Simulation summary

crystal; symmetry; case; theory; result; measured
PbVO3; P21/m; -; r2SCAN+U; average volume per atom 14.9 Å3/atom; PbVO3 (P4mm): volume = 13.45 Å³/atom (90 K, diffraction)
Fe2RuTe3Se3 (130) surface; Pmn21; no spin; r2SCAN+rVV10; VBM depth below vacuum 4.77 eV; -
Cu5NiGa2S8; Imm2; -; r²SCAN; bulk elastic modulus 86 GPa; -
LiCu2Si3P3S3; P31; -; r2SCAN+rVV10; calculated minimum vertical gap between the valence and conduction bands 1.13 eV; -